With r2SCAN, we obtain for As substituting for Si in PdSi (P213) (1 in 16) a density of states within about 0.4 eV of the Fermi level of 0.352 states/eV per atom.
Calculations on the (11-20) surface plane of Li<sub>5</sub>NCl<sub>2</sub> (R-3m) (3.6 Å thin film) with HSE06 yield a calculated band gap of 2.06 eV.
With PBEsol, we obtain for Al substituting for Sn in SnSi2Ge3 (P3m1) (1 in 4) a density of states within about 0.4 eV of the Fermi level of 0.103 states/eV per atom.
Calculations on the (11-20) surface of MgAl2Si2 (P-3m1) (4.1 Å film) with LDA (remark: doubtful: it includes the strain energy of another functional's geometry) yield a surface energy of 1.01 J/m².
Calculations on a neutral Ni-site vacancy (V<sub>Ni</sub>) in MgNiH<sub>2</sub> (P4/mmm) (biaxial ε<sub>∥</sub> = +1%, (001) plane in the ordered lattice's basis, cell size 32 atoms) with PBEsol yield a density of states within about 0.4 eV of the Fermi level of 0.161 states/eV per atom.
Calculations on Fe4Ni (I4/m) with r2SCAN+rVV10 yield a density of states within about 0.2 eV of the Fermi level of 0.622 states/eV per atom, a spin polarisation near the Fermi level of -56.68 % and a largest spin moment on one atom of 2.877 μB.
Calculations on ordered GeS<sub>1.5</sub>Se<sub>0.5</sub> (R-3m) with r2SCAN yield an elastic constant C44 of 30.37 GPa, a Poisson's ratio (Hill average) of 0.248, a longitudinal speed of sound in a polycrystal of 4.883 km/s, a transverse speed of sound in a polycrystal of 2.827 km/s and an elastic Debye temperature of 341.4 K.
Experiment gives In0.5Ga0.5N (alloy, wurtzite, P63mc) a band gap of 1.75 eV (film, 295 K, optical absorption). Calculations on C substituting for N (next to 4 Ga) in InGaN2 (P3m1) (under +2.4% of biaxial strain in the (0001) plane (on the ordered crystal's own axes), 6.25% C) with HSEsol (remark: doubtful: differences from other cells or methods may come from unequal k-meshes, smearings or other settings) yield a calculated widest gap near the Fermi level of 1.116 eV.
Calculations on the (010) surface plane of Bi<sub>2</sub>Se<sub>3</sub> (Pnma) (8.2 Å thin film) with r2SCAN (remark: doubtful: it includes the strain energy of another functional's geometry) yield a surface energy of 0.27 J/m².
With r2SCAN0, we obtain for a neutral O vacancy (next to 1 Cd and 3 Zn) in CdZn2O3 (P63mc) (36-atom cell) a calculated widest gap near the Fermi level of 2.278 eV and a calculated gap between filled and empty levels of 2.278 eV.
Calculations on CdZnSe2 (P-4m2) with PET-OMat-S+D3(BJ) (machine-learned potential) yield a volume of 25.5 Å³ per atom.
With PBEsol, we obtain for PdPtGeSi (Pmn2<sub>1</sub>) a density of states within about 0.4 eV of the Fermi level of 0.271 states/eV per atom and an energy of mixing from Pd2GeSi and Pt2GeSi in the Pmn21 structure of -18.87 meV/atom.
With r2SCAN, we obtain for InSbSeTe2 (R3m) (remark: doubtful: it includes the strain energy of another functional's geometry) a formation energy of -0.31 eV per atom.
When BN (P-6m2) is measured, the optical gap is 5.83 eV (film, 1 layer, UV-vis absorption). Calculations on a 2D slab of BN (P-6m2) (layer count 5) with PBE0@PBE yield a calculated band gap of 6.45 eV.
With TPSS, we obtain for a neutral N-site vacancy (V<sub>N</sub>) (site 4 of 4) in ordered Ge<sub>1.5</sub>Si<sub>1.5</sub>N<sub>4</sub> (C2) (calculated in a cell of 28 atoms) (remark: doubtful) a net spin moment of the cell of 1 μB.
Calculations on a Te-on-S substitution (Te<sub>S</sub>) (site 1 of 3) in a sheet of TaSn<sub>2</sub>S<sub>3</sub>Se<sub>3</sub> (on 1 of 9 sublattice sites) with PBE (remark: doubtful) yield a work function of 5.37 eV.